First-principles data

When tetragonal KMn2SbSe in I4mm is calculated with DFT-HSE06, the calculated least direct gap is 1.52 eV.
Experimentally, MgF2 (P42/mnm) has a band gap of 12.4 eV (reflectance) and a density of 3.13 g/cm³ (given as specific gravity). We ran DFT-HSE06 on MgF2 in Pa-3 and found that its calculated least direct gap is 9.32 eV, its density is 3.41 g/cm³ and its energy above competing phases is 69 meV/atom.
When orthorhombic In2GeAs2 in Imm2 is calculated with DFT-HSE06, the calculated least direct gap is 0.27 eV.
We ran DFT-HSE06 on tetragonal BeZnSn2Sb4 in I-42m and found that its calculated least direct gap is 0.57 eV.
When LiMnP in P4/nmm is calculated with DFT-HSE06, the calculated least direct gap is 2.04 eV.
When rhombohedral Rb3Co2H9 in R3m is calculated with DFT-HSE06, the calculated least direct gap is 3.98 eV.
When orthorhombic Cs2NiAs2 in Cmcm is calculated with DFT-HSE06, the calculated least direct gap is 1.77 eV.
We ran r²SCAN+rVV10 on rhombohedral BiAlTe in R-3m and found that its calculated least direct gap is 0.56 eV.